Simulation summary

According to r2SCAN+U, Na3Co5O10 (Cm) has a volume of 10.5 A^3/atom.

According to r²SCAN, tetragonal RbCa2Ta3O10 (rubidium calcium tantalate) (P4/mmm) has a volume of 14.4 A^3/atom. Experiment gives RbCa2Ta3O10 (P4/mmm) a volume of 13.99 Å³/atom (diffraction).

According to r2SCAN+U, tetragonal MoCuF8 (I-4m2) has a volume of 12.2 A^3/atom.

At the GGA-PBE level, tetragonal MgBaTe2 (I4/mcm) shows a volume of 33.7 A^3/atom.